Calculated properties

Compound & Space group & System & Method & Remark & Result & measured \\
\hline
C6H3Cl3 & C2/c & - & LDA (VWN) & doubtful & electron effective mass 4.38 m_0 & - \\
K2MgGeS4 & I-42m & - & PBEsol & - & mean atomic volume 23.2 Å³/atom & - \\
Fe2PtNiN & P4/mmm, #123 & pressure: 10 GPa & r2SCAN & - & electronic density of states near the Fermi level (within about 0.2 eV) 0.532 states/eV per atom; spin polarisation in the vicinity of the Fermi level -67.88 %; Voigt–Reuss–Hill shear modulus 90.41 GPa; Hill-averaged Young's modulus 243.9 GPa; elastic tensor component C$_{11}$ 433.8 GPa; elastic tensor component C$_{12}$ 167.7 GPa & - \\
monoclinic B$_{4}$Fe$_{3}$Mo & Cc, No. 9 & - & MACE-MPA-0 (machine-learned potential) & - & mean atomic volume 8.5 Å³/atom & - \\
body-centered cubic vanadium metal & - & biaxially strained by -1% in the (111) plane & HSE06 & - & mean atomic volume 13.1 Å³/atom & unstrained V (Im-3m): volume = 13.88 Å³/atom (diffraction) \\
tetragonal As$_{4}$Mg$_{2}$SiSn & I-4, No. 82 & biaxially strained by -2% in the (100) plane & PET-MAD-S 1.6 (machine-learned potential) & - & mean atomic volume 25.1 Å³/atom & - \\
TlPbGeO3F & P-6m2 & - & GW (G0W0 from r2SCAN) & - & theoretical direct band gap 4.364 eV & - \\
C4H7BrINTe2 & Cc & - & r2SCAN+SOC & doubtful & electron effective mass 3.65 m_0 & - \\
HfPd2O6 & P-31m & - & MS2 & - & heat of formation -1.61 eV atom⁻¹ & - \\
KNaNpCl6 & Cm & - & PBEsol & - & calculated density 3.204 g/cm³; mean nearest-neighbour (NN) spacing 2.658 Å; a-axis length 12.30 Å; b-axis length 7.292 Å; c-axis lattice parameter 7.079 Å; β angle of the conventional unit cell 123.3 degrees & - \\
triclinic As$_{3}$B$_{4}$GaPSb & P1, No. 1 & biaxially strained by -1% in the (100) plane & HSE06 & - & theoretical direct band gap 2.245 eV & - \\
monoclinic BrLaO$_{2}$Sn & Cm, No. 8 & - & r2SCAN & - & mean atomic volume 21.3 Å³/atom & - \\
In2AlAs2Sb & P-3m1 & -1% biaxial strain in the (0001) plane & r2SCAN & - & mean atomic volume 22.8 Å³/atom & - \\
LiGe2P3 & Cm & - & MS2 & doubtful: it includes the strain energy of another functional's geometry & total energy with respect to the Imm2-ordered phase 79.15 meV atom⁻¹ & - \\
tetragonal Ge$_{4}$Li$_{3}$Ni$_{8}$Zn & I4/mmm, No. 139 & - & PBEsol & - & electronic density of states near the Fermi level (within about 0.4 eV) 0.504 states/eV per atom; elastic tensor component C$_{11}$ 142.8 GPa; elastic tensor component C$_{12}$ 146.4 GPa; elastic tensor component C$_{13}$ 90.60 GPa; elastic tensor component C$_{33}$ 130.1 GPa; elastic tensor component C$_{44}$ 76.77 GPa & - \\
trigonal CNbZr & P-3m1, No. 164 & pressure: 10 GPa & HSE06 & - & theoretical E$_{gap}$ 0.00 eV & - \\